First-principles data

Task: estimate the GGA-PBEsol result for HfSiO₄ (hafnium silicate) in #113 (pressure: 2.5 GPa).
Answer: calculated minimum direct energy gap 3.024 eV

In experiments on Sn (Fd-3m), the band gap is 0.0 eV (α, 300 K).
Q: What does PBEsol0 give for alpha-Sn in Fd-3m?
A: The calculated minimum direct energy gap is 0.497 eV.

In experiments on unstrained HfO2 (monoclinic, P21/c), the smallest direct gap is 5.61 eV (powder, 300 K, diffuse reflectance).
Q: What does GGA-PBE give for HfO2 in P42/nmc (-3% biaxial strain in the (001) plane)?
A: The calculated minimum direct energy gap is 4.745 eV.

Task: estimate the DFT-LDA result for Y₂Sc₂InN₅ in #12.
Answer: calculated minimum direct energy gap 1.183 eV

Q: What does GGA-PBE give for Ca₂ZrTiO₆ in #38 (fixed Pb₂ZrTiO₆ cell)?
A: The calculated minimum direct energy gap is 2.859 eV.

In experiments on TlBiS2 (R-3m), the band gap is 0.4 eV.
Task: estimate the PBE0@PBE result for TlBiS₂ (thallium bismuth sulfide) in #166.
Answer: calculated minimum direct energy gap 1.455 eV

When Ga0.2Al0.8Sb (alloy, F-43m) is measured, the band gap is 1.49 eV (300 K, cast ingot, p-type 8.6e17 to 2.8e18 cm-3, optical).
Q: What does PBEsol+D3(BJ) give for ordered Ga₀.₂Al₀.₈Sb in #44?
A: The calculated minimum direct energy gap is 1.060 eV.

Q: What does r²SCAN give for ScLuAl2Se6 in P21/c?
A: The calculated minimum direct energy gap is 1.034 eV.

Task: estimate the GW (G0W0@PBE) result for ordered Hf₀.₇₅Zr₀.₂₅O₂ in #215.
Answer: calculated minimum direct energy gap 5.767 eV

Q: What does PBE0@PBE give for Si₂GeO₆ in #21?
A: The calculated minimum direct energy gap is 7.482 eV.

Task: estimate the PBE0@PBE result for ordered Hf₀.₂₅Zr₀.₇₅O₂ in #111.
Answer: calculated minimum direct energy gap 6.988 eV

Q: What does GGA-PBE give for Ga₅Al₂N₇ in #166?
A: The calculated minimum direct energy gap is 1.321 eV.

When TiO2 (anatase, I41/amd) is measured, the smallest direct gap is 3.5 eV.
Task: estimate the revTPSS result for TiO2 in Fd-3m.
Answer: calculated minimum direct energy gap 1.926 eV

As measured, unstrained BAs (zinc blende, F-43m) has a smallest direct gap of 4.12 eV (300 K, spectroscopic ellipsometry).
Q: What does DFT-LDA give for BAs (boron arsenide) in #216 (fixed BP cell)?
A: The calculated minimum direct energy gap is 3.514 eV.

Task: estimate the WC result for an ultrathin sheet of ordered In₀.₅Ga₀.₅S (fixed InGaSe₂ cell).
Answer: calculated minimum direct energy gap 1.487 eV

Q: What does PBE0@PBE give for ordered Ge₀.₇₅Si₀.₂₅O₂ in #65 (+1.5% (100) biaxial strain, out-of-plane dimension fixed)?
A: The calculated minimum direct energy gap is 4.011 eV.

Q: What does PBE0@PBE give for cubic Sr₂ZnMoO₆?
A: The calculated minimum direct energy gap is 4.880 eV.

Measurements on unstrained YNbO4 (C2/c) find an optical gap of 4.4 eV (luminescence excitation spectrum).
Task: estimate the HSE06@PBE result for YNbO₄ (yttrium niobate) in #4 (-1.6% biaxial strain parallel to (100)).
Answer: calculated minimum direct energy gap 4.691 eV

Task: estimate the HSE result for ordered W₀.₅Mo₀.₅O₃ in #99.
Answer: calculated minimum direct energy gap 1.202 eV

Task: estimate the HSE06@PBE result for In₃AlP₂As₂ in #8 (+2% biaxial strain parallel to (001)).
Answer: calculated minimum direct energy gap 1.081 eV

Task: estimate the GGA-PBE result for SnZnSeTe in #156.
Answer: calculated minimum direct energy gap 1.110 eV

Q: What does revPBE give for ordered Ge₀.₂₅Si₀.₇₅O₂ in #143?
A: The calculated minimum direct energy gap is 5.018 eV.

Q: What does GGA-PBE give for Ca₄ZnO₅ in #139 (uniaxial [001] strain of -0.8%)?
A: The calculated minimum direct energy gap is 2.688 eV.

Q: What does GW (G0W0@PBE) give for Cs₂Se (cesium selenide) in #194?
A: The calculated minimum direct energy gap is 3.191 eV.